At the GGA-PBEsol level, Ba3In2Zn in P4/mmm shows a C44 of 23.18 GPa, a direction-averaged Drude plasma frequency of 3.990 eV, an in-plane Drude plasma frequency of 4.095 eV, an unscreened plasma frequency along c of 3.773 eV, a (ρλ)_avg over directions of 17.18 10⁻¹⁶ Ω m² and a basal-plane resistivity scaling figure of merit (ρ0λ) of 15.79 10⁻¹⁶ Ω m². According to rev-vdW-DF2, InTi₂C MAX phase has a N(E) within ~0.2 eV of EF of 0.322 states/eV per atom. In the lab, GaP (P63mc) shows a = 3.839, c = 6.34 Å (nanostructure, powder X-ray diffraction). In the lab, unstrained GaP (zincblende, F-43m) shows a density of 4138 kg/m³ (298 K). At the r²SCAN level, wurtzite GaP in P6₃mc (+3.6% biaxial strain in the (10-10) plane) shows a c-axis lattice parameter of 6.564 angstrom, a calculated density of 3.917 g/cm^3, a mean nearest-neighbor separation of 2.368 angstrom, a smallest first-neighbour distance of phosphorus of 2.368 angstrom, a distance from P to its farthest first-shell neighbor of 2.438 angstrom and a strain perpendicular to the (101̄0) plane of -1.675 %. At the HSE06 level, GaHg₂CuTe₃S in P1 shows an orientationally averaged effective hole mass (harmonic average) of 0.132 m_0 and a CuHg₂GaTe₄–CuHg₂GaS₄ mixing energy (I4̄ endmembers as reference) of 19.70 meV atom⁻¹. According to HSE06, TiNbAu in P4/nmm has a B0 of 162 GPa. At the GGA-PBEsol level, AlIrRuMg in F4̄3m shows a N(E) within ~0.2 eV of EF of 0.841 states/eV per atom, a ⟨vF⟩ of 5.198 10⁵ m/s, a polycrystalline shear modulus in the Voigt-Reuss-Hill approximation of 91.92 GPa, a Hill-averaged Young's modulus of 237.4 GPa, a C11 of 275.2 GPa and a C12 of 147.1 GPa. At the SevenNet-l3i5 (machine-learned potential) level, Mo₅Nb in Cmmm shows a heat of formation of -0.1 eV/atom. According to GGA-PBEsol, NbAlPb₂O₆ in Fm3̄m has a conduction-band effective mass of 0.56 m_0. At the GGA-PBEsol level, Cd5Ag in P-6m2 (on the lattice of Au5Ag) shows a direction-averaged Drude plasma frequency of 7.646 eV, an in-plane Drude plasma frequency of 7.192 eV, an unscreened plasma frequency along c of 8.483 eV, a (ρλ)_avg over directions of 11.39 10⁻¹⁶ Ω m², a basal-plane resistivity scaling figure of merit (ρ0λ) of 11.99 10⁻¹⁶ Ω m² and a c-axis resistivity scaling figure of merit (ρ0λ) of 10.36 10⁻¹⁶ Ω m². At the GGA-PBEsol level, SeO₂ in P2₁2₁2₁ shows a polycrystalline shear modulus in the Voigt-Reuss-Hill approximation of 20.34 GPa, a Hill-averaged Young's modulus of 44.37 GPa, an isotropic Poisson ratio (VRH) of 0.091, a longitudinal wave speed cL in a polycrystal of 3.273 km s⁻¹, a transverse sound velocity vt of the polycrystalline aggregate of 2.196 km s⁻¹ and a θD from the mean sound velocity of 292.4 K. At the r²SCAN level, TaW2MoP4 in C2 shows a heat of formation of -0.6 eV/atom. According to HSE06, AuCs₂As in Cmcm has a calculated direct gap Eg,dir of 1.547 eV. According to SCAN+rVV10, InCuNb₄ in I422 has a N(E) within ~0.2 eV of EF of 0.779 states/eV per atom. According to OFR2, Ga₂AsTe in R3̄m has a heat of formation of -0.2 eV/atom. At the r²SCAN level, SrPtSb in P63/mmc shows a c-axis resistivity scaling figure of merit (ρ0λ) of 61.01 10⁻¹⁶ Ω m². Experiment gives unstrained InAgTe2 (I-42d) an electronic permittivity of 6.48 (300 K, E perpendicular to [111]). Experiment gives unstrained InAgTe2 (chalcopyrite, I-42d) a refractive index of 3.4. According to GGA-PBEsol, InAgTe₂ in I4̄2m (+1% biaxial strain in the (110) plane, other dimensions held) (remark: doubtful) has an average ε∞ of 9.380 and a long-wavelength refractive index n∞ averaged over polarisation directions of 3.063. At the GGA-PBEsol level, AlBaAs₂O₈ in P3̄m1 shows a C33 of 85.64 GPa, a C44 of 17.11 GPa, an isotropic Poisson ratio (VRH) of 0.326, a longitudinal wave speed cL in a polycrystal of 5.175 km s⁻¹, a transverse sound velocity vt of the polycrystalline aggregate of 2.628 km s⁻¹ and a θD from the mean sound velocity of 357.7 K. According to r²SCAN+SOC, AlPdCaSi₂ in I4̄m2 (+2.4% biaxial strain in the (100) plane) has a volume per atom of 18 Å³/atom. At the r²SCAN level, PtSiGe in Pmn2₁ shows a heat of formation of -0.4 eV/atom. According to HSE06+D3(BJ), Hf₂S₄Br₃Cl in P1 has a volume per atom of 24 Å³/atom. According to GGA-PBEsol, Mg3Hf2TiIr3Al3 in Imm2 (+1.5% biaxial strain in the (001) plane) has a volume per atom of 16 Å³/atom. At the PET-OMat-S (machine-learned potential) level, ordered Ga₀.₂₅Al₀.₇₅Sb in P4̄3m shows a volume per atom of 30 Å³/atom. According to GGA-PBEsol, CdPb₂S₂Se in P3̄m1 (remark: without LO-TO splitting) has an ω_max(Γ) of 238 1/cm. At the HSE06 level, ZnHg₂Cd₂S₅ in R3m shows a heat of formation of -0.6 eV/atom.